{"compound": "zinc-blende gallium(III) phosphide", "space_group": "F-43m", "system": "(110)-plane biaxial strain: +1%", "method": "GFN1-xTB (tight binding)", "average volume per atom [Å3/atom]": 23, "experiment": "unstrained GaP (F-43m): volume = 20.24 Å³/atom (diffraction)"}
{"compound": "cubic NaIn", "space_group": "Pm-3m", "method": "MS2", "average DOS within approximately ±0.2 eV of the Fermi level [states/eV per atom]": 0.510, "average band velocity magnitude at E_F [10⁵ m/s]": 10.53}
{"compound": "tetragonal Ru₂Co₃Au₃", "space_group": "P4mm", "system": "uniaxial strain ε = +2% along [100]", "method": "RPBE", "average DOS within approximately ±0.2 eV of the Fermi level [states/eV per atom]": 1.071, "spin polarization ratio near the Fermi energy [%]": -36.46, "largest atomic spin magnetic moment [μB]": 1.909}
{"compound": "ZrRuPtSi2", "space_group": "I-4m2", "method": "PBE", "average volume per atom [Å3/atom]": 16}
{"compound": "CsSrWNbO6", "space_group": "F-43m", "method": "r2SCAN", "crystal density [g/cc]": 7.399, "mean nearest-neighbor separation [Å]": 2.176, "a-axis length [Å]": 8.106, "mean Cs-site bond distance (CN = 12) [Å]": 2.866}
{"compound": "fct iron platinum", "method": "r2SCAN", "magnetic moment [μB/atom]": 1.8, "experiment": "net moment = 1.7 μB/atom"}
{"compound": "SnGe2SiO8", "space_group": "Pmmm", "method": "LDA", "average volume per atom [Å3/atom]": 10}
{"compound": "tetragonal Zn₄GeSiO₈", "space_group": "I-4", "method": "PBEsol", "effective mass of electrons [m0]": 0.28}
{"compound": "Li2CoMn3O8", "space_group": "C2/m", "method": "PBE+U", "average volume per atom [Å3/atom]": 10}
{"compound": "orthorhombic In₂BSb₃", "space_group": "Imm2", "method": "PBEsol", "average volume per atom [Å3/atom]": 28}
{"compound": "tetragonal TlSbO₂", "space_group": "P4mm", "system": "(001)-plane biaxial strain: -1.5%", "method": "PBE+D3(BJ)", "low-frequency dielectric constant": 17}
{"compound": "Li2TaNbO6", "space_group": "R-3", "system": "+1% biaxial strain in the (10-10) plane", "method": "HSE06@PBE", "calculated direct band gap [eV]": 4.806}
{"compound": "cubic LiOsSn₂O₆", "space_group": "Fm-3m", "method": "PBE", "lowest zone-center optical phonon frequency (negative if imaginary) [cm-1]": -193.6}
{"compound": "orthorhombic Ce₂SnS₅", "space_group": "Pbam", "system": "(100)-plane biaxial strain: +0.5%", "method": "LDA", "remark": "doubtful", "average DOS within approximately ±0.4 eV of the Fermi level [states/eV per atom]": 1.203, "spin polarization ratio near the Fermi energy [%]": 63.38}
{"compound": "OsFeSb3As", "space_group": "Pm", "method": "SevenNet-l3i5 (machine-learned potential)", "average volume per atom [Å3/atom]": 20}
{"compound": "WTe2", "system": "sheet", "method": "r2SCAN", "conduction band minimum below the vacuum level [eV]": 3.7}